At the Boltzmann equation in PET-MAD, on a structure that the potential relaxed and DFT didn't level, InGaTe₅ (space group P4̄2c) (temperature: 300) shows an average phonon thermal conductivity at 300 K from Boltzmann transport with an ML potential of 1.37 W/m·K, a lattice contribution to the thermal conductivity at 300 K, maximum over all directions (Boltzmann transport, machine-learnt potential) of 2.04 W/m·K, a lowest directional lattice thermal conductivity at 300 K from the Boltzmann transport equation with a machine-learning interatomic potential of 1.04 W/m·K, a lattice thermal conductivity anisotropy ratio κ_max/κ_min at 300 K (BTE, machine-learned potential) of 1.97, a MLIP-BTE average κ_lat at 300 K with no isotope scattering of 1.39 W/m·K and a mean relative phonon linewidth at 300 K (BTE, machine-learning potential) of 1.91 %.
According to r2SCAN with independent particles and G0W0's gap, at long wavelengths, rocksalt MgSe (space group Fm3̄m) has an IPA birefringence Δn(0) in the static limit of 0.000 and an independent-particle refractive index in the long-wavelength limit of 2.33. In the lab, MgSe (Fm-3m) shows a refractive index of 2.44 (rock salt, at 589 nm).
At the r2SCAN level, a (100)-oriented LuGaO₃ surface (space group P2₁/c) shows a surface energy of 1.03 J/m2.
At the r2SCAN level, Ni₃InGa₂ (space group P6̄m2) shows a mass density of 7.94 g/cm³, an E_hull (compound itself excluded from the hull) of 44 meV/atom, a cohesive energy of 3.97 eV per atom and a total DOS at the Fermi energy of 0.37 per eV per atom.
At the r2SCAN level, Li₁₆Cu₅Al₁₁ (space group P4̄m2) shows a mass density of 2.62 g/cm³, an E_hull (compound itself excluded from the hull) of 14 meV/atom, a cohesive energy of 2.83 eV per atom and a total DOS at the Fermi energy of 0.25 per eV per atom.
According to r2SCAN+rVV10, Zn₃GeAs₂Se₂ (space group P4̄m2) has a cell volume per atom of 22.4 Å³ per atom.
At the anisotropic Eliashberg theory in r2SCAN level, Li₂NiSi (space group F4̄3m) shows a Tc within anisotropic Migdal-Eliashberg theory at the r2SCAN level of 0.2 K.
According to r2SCAN, Ba₃TeO₆ (space group P2₁/c) (temperature: 1200, phases: crystal) has a volume of the crystal at 1200 K from ab initio molecular dynamics of 17.59 Å³ per atom.
At the r2SCAN level, the (131) surface of NdNiGe3 (space group Cmmm) (no spin) shows a surface energy of 1.07 J/m2.
According to r2SCAN, a (001)-oriented LiTiO₂ surface (space group P4̄m2) has a surface energy of 0.93 J/m2.
According to the Bethe-Salpeter equation (on r2SCAN's bands, from G0W0's gap), Ba3WO6 (space group Fm-3m) has a calculated lowest dipole-allowed excitonic transition energy (using the G_0W_0 gap) of 3.95 eV.
At the r2SCAN level, NiPd₃O₈ (space group R3̄m) (temperature: 300) shows a LTC in the direction of easiest heat flow at 300 K from the phonon Boltzmann equation at the r2SCAN level of 79.72 W/m·K, an average lattice thermal conductivity κ_L at 300 K without isotope scattering (Boltzmann transport equation, r2SCAN) of 89.85 W/m·K, a four-phonon scattering fraction for heat-carrying modes at 300 K from the Boltzmann transport equation with r2SCAN of 2.0 %, a r2SCAN BTE mean free path Λ_50 at 50% thermal conductivity accumulation at 300 K of 216.6 nm, an aa component of the lattice thermal conductivity tensor at 300 K (BTE with r2SCAN force constants) of 79.72 W/m·K and a κ_lat,b (300 K, BTE, r2SCAN) of 79.72 W/m·K.
At the a switching path (energies and Berry phases in r2SCAN+rVV10) level, Cu2In2SnS5 (space group P1) shows an ideal switching field of 62.4 MV/cm.
At the perturbation theory (r2SCAN) level, Hg3W4Mo2Se12 (space group C2/m) (temperature: 600, bands: hse06, carriers: electrons, doping: 19) shows an ε_∞ (AMSET input) of 13.7.
According to r2SCAN+rVV10, LaTe₃ (space group Cmcm) has a heat of formation of -1.25 eV per atom.
According to r2SCAN+rVV10, Ti2SeS3 (space group P-3m1) has a G of 28 GPa and a Young's modulus E of 69 GPa.
According to r2SCAN+U, Nb₄VO₅ (space group R3̄m) (remark: the magnetic order is undecided) has a magnetization M of 0.08 Bohr magnetons per atom.
According to r2SCAN, Al₃Ti₈O₁₆ (space group P4̄m2) (wavelength: 633, thickness: 10) has a total solar absorptance of a smooth, flat surface of 73 %, a visible light transmittance of a film 10 nm thick of 68 %, a volume-normalized absorption cross-section of a small spherical particle in water, averaged over λ = 400–700 nm of 15.1 μm² per μm³, a volume-normalized absorption cross-section of a small spherical particle in water, averaged over λ = 700–1350 nm of 13.9 μm² per μm³ and an average interband ε_2 from 800 to 2500 nm of 11.7.
At the r2SCAN+rVV10 level, AgTaO₃ (space group R3̄c) shows a cell volume per atom of 12.0 Å³ per atom. When AgTaO3 (R3c) is measured, the volume is 12.10 Å³/atom (diffraction).
According to HSE06, Tm₃YO₆ (space group Ibca) (remark: 4f levels left out) has a calculated minimum direct band gap of 5.62 eV and a calculated electronic band gap E_g with SOC included of 5.59 eV.
At the r2SCAN level, the (10-14) surface of YTh4N5 (space group R-3m) shows a work function φ of 2.24 eV.
At the r2SCAN+U, an upper bound level, WMoO6 (space group P1) shows a ferroelectric double-well depth of 64.9 meV/atom and a polarisation switching energy barrier E_b of 64.9 meV/atom.
According to r2SCAN+rVV10, MgGaAsTe (space group Pca21) has a heat of formation of -0.66 eV per atom.
According to r2SCANh, WO3 (space group P21/c) has a static dielectric constant κ of 30.5. As measured, WO3 (monoclinic, P21/c) has a static permittivity of 1000 (298 K, approximate value).